{"formula": "CoGa", "sg": "P-31m", "xc": "r2SCAN", "remark": "the magnetic order is undecided", "magnetic moment per atom [Bohr magnetons per atom]": 0.20}
{"formula": "ilmenite-type MgGeO3", "xc": "r2SCAN", "average volume per atom [Å³/atom]": 9.7, "lab value": "volume 9.67 Å³/atom (diffraction)"}
{"formula": "Li2ZnZrSb8O16", "sg": "C222", "xc": "r²SCAN+rVV10", "average volume per atom [Å³/atom]": 15.3}
{"formula": "Sr2Eu(PO4)2", "sg": "R-3m", "xc": "r²SCAN+rVV10", "ΔHf [eV per atom]": -3.20}
{"formula": "Sc6Al2N", "sg": "Fm-3m", "xc": "r²SCAN, with independent particles", "extinction coefficient k of the film at 365 nm": 1.79, "optical constant n of the film at a wavelength of 365 nm": 1.80}
{"formula": "Cs3TaTe2S2", "sg": "Pnma", "xc": "HSE06", "calculated E_gap [eV]": 2.74}
{"formula": "Pb2Be4O7", "sg": "P6_3mc", "xc": "r²SCAN, harmonic", "r2SCAN-calculated lowest optical vibrational frequency at Γ (minus sign for imaginary modes) [cm-1]": 35, "r2SCAN wavenumber of the highest optical mode at Γ excluding the non-analytical term [cm-1]": 895, "r2SCAN minimum phonon frequency ω_min over cell-doubling modes (< 0 if imaginary) [cm-1]": 26, "softest unstable phonon frequency calculated with the r2SCAN functional (negative, or 0 if there is none) [cm-1]": 0, "upper limit of the r2SCAN phonon spectrum [cm-1]": 911, "average phonon frequency (r2SCAN) [cm-1]": 463}
{"formula": "GaTiSbO6", "sg": "P4_2nm", "xc": "r²SCAN+U", "theoretical density [g/cm^3]": 5.80, "decomposition energy ΔEd (compound minus competing phases) [meV per atom]": 7}